{"formula": "cubic CaTiO3", "sg": "Pm-3m", "experiment": "CaTiO3 (Pnma): volume = 11.18 Å³/atom (diffraction)", "xc": "r²SCAN", "average volume per atom [Å³ per atom]": 11}
{"formula": "pyrochlore neodymium zirconate", "xc": "PBE0", "remark": "the highest polar mode's", "TO phonon wavenumber at the Brillouin zone centre [1/cm]": 503}
{"formula": "brannerite-type magnesium metavanadate", "sg": "C2/m", "experiment": "formation enthalpy = -2208.3 kJ/mol (298 K)", "xc": "revPBE+D3", "formation energy [eV/atom]": -2.3}
{"formula": "gamma-Ni31Si12", "xc": "LAK", "site-resolved spin magnetic moment of Ni [μB]": 0.00}
{"formula": "Co2FeSi", "sg": "Fm-3m", "experiment": "a = 5.64 Å (bulk)", "xc": "B3LYP", "a-axis lattice constant [Å]": 5.677}
{"formula": "BaHgS2", "sg": "Pmc21", "xc": "r²SCAN", "computed bandgap energy [eV]": 1.4}
{"formula": "Ba4Ru3O10", "sg": "Cmce", "xc": "B3LYP", "remark": "in its own antiferromagnetic order", "magnetization M [μB per atom]": 0.0}
{"formula": "hübnerite (manganese tungstate)", "xc": "HSE06", "ω_max(Γ) with LO-TO splitting [1/cm]": 912}
{"formula": "aragonite calcium carbonate", "sg": "Pnma", "xc": "r²SCAN", "computed lowest direct bandgap [eV]": 4.90}
{"formula": "yttrium chromate(V)", "sg": "I41/amd", "xc": "r2SCAN0", "remark": "in its own antiferromagnetic order", "magnetization M [μB per atom]": 0.0}
{"formula": "BiVO2(SeO3)2", "sg": "P21/c", "xc": "revPBE+D3", "formation energy [eV/atom]": -1.3}
{"formula": "strontium", "sg": "Fm-3m", "experiment": "shear modulus = 6.03 GPa (α (A1), 298 K), Young's modulus = 16 GPa (fcc), Poisson's ratio = 0.28 (fcc, polycrystal, derived from measured elastic moduli), C11 = 14.7 GPa (single crystal, 298 K), C12 = 12.04 GPa (from measured phonon spectra)", "xc": "OFR2", "isotropic shear modulus [GPa]": 5.60, "polycrystalline Young's modulus E [GPa]": 14.6, "isotropic transverse contraction ratio": 0.307, "C11 [GPa]": 15.9, "C12 [GPa]": 11.0, "C13 [GPa]": 11.0}